Simulation summary

r²SCAN+rVV10 gives NbReSeTe$_3$ in P3m1, #156 a volume of 25 Å³/atom. HSE12 predicts that Rb$_3$ClBr$_2$ in Immm, #71 has a volume of 40 Å³/atom. vdW-DF2 predicts that BaMoAsO$_6$ in P312, #149 (remark: doubtful) has a volume of 16 Å³/atom. vdW-DF3-opt2 predicts that SrIrCoB$_2$ in I$\bar{4}$m2, #119 has a volume of 15 Å³/atom. rVV10 predicts that SnGe3Te4 in P3m1 has a volume of 33 Å³/atom. HSE06 hybrid DFT gives alpha-NiS in P6$_3$/mmc, #194 a volume of 13 Å³/atom. In the lab, it shows a volume of 13.71 Å³/atom (300 K, diffraction). vdW-DF3-opt1 gives bcc Ta a volume of 18 Å³/atom. Measurements on it find a volume of 18.06 Å³/atom (diffraction). DFT-LDA predicts that cooperite (PtS) (pressure: 6 GPa) has a volume of 17 Å³/atom. Experimentally, PtS (P42/mmc) at ambient pressure has a volume of 18.36 Å³/atom (diffraction). HSE06 hybrid DFT gives SnGe4 in R3m (+0.8% uniaxial strain along [0001]) a volume of 25 Å³/atom. MACE-MPA-0 (machine-learned potential) predicts that BaLiIn3 in I-4m2 has a volume of 29 Å³/atom. HISS predicts that YGaH$_6$ in R$\bar{3}$m, #166 ((0001) biaxial strain, ε = +1%) has a volume of 9 Å³/atom. DFT (PBEsol) gives HfCr$_5$Ga$_2$ in P$\bar{4}$m2, #115 a volume of 13 Å³/atom. r²SCAN+SOC gives Hf2Ge in I4/mcm (-0.5% uniaxial strain along [110]) a volume of 19 Å³/atom. PET-MAD-S 1.6 (machine-learned potential) gives β-TeO$_3$ a volume of 12 Å³/atom. As measured, it has a volume of 11.27 Å³/atom (diffraction). PET-MAD-S 1.6+D3(BJ) (machine-learned potential) gives ordered SrTe$_{0.25}$Se$_{0.75}$ in R$\bar{3}$m, #166 a volume of 32 Å³/atom. SevenNet-0 (machine-learned potential) gives TiAuZn4 in P6/mmm a volume of 15 Å³/atom.